Computed values

r2SCAN+D3(BJ) run on ordered In0.5Ga0.5Te0.5S0.5 (No. 160), Cm chemical order, 100% hetero-pairs finished: volume = 28.4 Å³ per atom
PBEsol run on Zr2NbWN4 (No. 12) finished: theoretical band gap = 0.00 eV
TASK run on LiAgGa2Se4 (I-4) finished: theoretical smallest direct gap = 2.538 eV [observed: Li0.5Ag0.5GaSe2 (alloy, I-42d): band gap 2.2 eV]
r²SCAN run on Co2BC3 (No. 69) (remark: doubtful) finished: volume = 7.9 Å³ per atom
HSE06 run on pyrochlore-type La2Zr2O7, +1% (001) biaxial strain finished: density = 5.991 g/cm³, mean distance to the nearest neighbour = 2.170 Å, shortest distance from O to its first shell of neighbours = 2.102 Å, longest distance from O to its first shell of neighbours = 2.344 Å, strain normal to the (001) plane = -0.779 % [observed: unstrained La2Zr2O7 (pyrochlore, Fd-3m): density 6.05 g/cm³ (ceramic, theoretical X-ray density, XRD lattice constant)]
PET-MAD-S 1.6 (machine-learned potential) run on In4Al3P5As2 (No. 160) finished: volume = 24.1 Å³ per atom
PBEsol run on Cd2Zn5Te7 (No. 160), +1% (0001) biaxial strain, out-of-plane dimension fixed finished: theoretical smallest direct gap = 0.798 eV
SevenNet-0 (machine-learned potential) run on SnFe3 (Pm-3m) finished: volume = 13.9 Å³ per atom [observed: SnFe3 (P63/mmc): volume 13.98 Å³/atom (diffraction)]
HSE06 run on In2BiAs (No. 115), constrained to the In2BiSb lattice finished: theoretical band gap = 0.00 eV
HSE06 run on K2HfHF5 (No. 38), P = 4 GPa finished: volume = 12.7 Å³ per atom
r²SCAN run on Pd3Pb4 (No. 12) finished: density of states within about 0.2 eV of the Fermi level = 0.430 states/eV per atom
r²SCAN run on WCo (No. 51) finished: density of states within about 0.4 eV of the Fermi level = 0.838 states/eV per atom
mTASK run on RbFeGaF6 (No. 149), +1.2% [0001]/[1-100] shear strain finished: net moment = 0.44 μB per atom
SevenNet-l3i5 (machine-learned potential) run on Ti2Al7 (No. 69) (remark: without LO-TO splitting) finished: top optical phonon = 537 cm⁻¹
PBEsol run on VWTiHf2N5 (No. 44) finished: density of states within about 0.2 eV of the Fermi level = 0.455 states/eV per atom
r²SCAN run on Fe3Al2Ge (No. 164), constrained to the Fe3Al2Si lattice (remark: doubtful: the cells may be in different spin or electronic states, so their differences needn't come from the stated change) finished: spin polarisation near the Fermi level = -64.51 %, largest spin moment on one atom = 0.690 μB, orbital moment of the most magnetic element = 0.017 μB
HSE06+D3(BJ) run on C18H10I2O2S2 (P21/c) finished: energy of formation = -0.07 eV per atom
r2SCAN+D3(BJ) run on SnSSe (P2) finished: energy of formation = -0.41 eV per atom
PET-OMat-S (machine-learned potential) run on Ta2Co3Cu (R-3m) finished: volume = 12.9 Å³ per atom
PBEsol run on ordered Hf0.75Zr0.25O2 (No. 121), -1% (001) biaxial strain finished: energy relative to the unstrained cell = 4.102 meV/atom, mean in-plane stress, positive in tension = -6.054 GPa
BEEF-vdW run on SbInO3 (No. 62) finished: theoretical smallest direct gap = 2.028 eV
LDA run on CrVZrN3 (No. 156), +0.75% (0001) biaxial strain finished: volume = 9.3 Å³ per atom
r²SCAN run on Ca2CoCuO4 (No. 71), Immm chemical order, 100% hetero-pairs (remark: doubtful) finished: energy relative to the Cmmm order = 38.37 meV/atom
evGW@r2SCAN run on CTe2 (No. 60) finished: theoretical smallest direct gap = 2.716 eV
LDA run on CuPdAu7 (No. 162) finished: density of states within about 0.4 eV of the Fermi level = 0.359 states/eV per atom
SOGGA run on Mn2FeCoNi2 (No. 156), +4.5% [11-20]/[1-100] shear strain finished: net moment = 2.08 μB per atom
LAK run on Ga2Al3BAs6 (No. 8) finished: mean electron mass = 0.22 electron masses
PBEsol run on chalcopyrite CuAlSe2 (I-42d), +3% biaxial strain in the (100) plane finished: volume = 21.9 Å³ per atom [observed: unstrained CuAlSe2 (I-42d): volume 21.54 Å³/atom (diffraction)]
r²SCAN run on ordered MgAs0.5P3.5 (No. 1), uniaxial strain ε = -2% along [001] finished: energy relative to the unstrained cell = 3.061 meV/atom, uniaxial stress, positive in tension = -2.411 GPa
rev-vdW-DF2 run on Mo3WO12 (Cm), +1% biaxial strain in the (001) plane finished: volume = 12.8 Å³ per atom
PBEsol run on Sb4As2SeS2 (P1), Cm order finished: volume = 25.5 Å³ per atom
PBEsol run on SrRhHgGa2 (No. 123) finished: bulk modulus = 74 GPa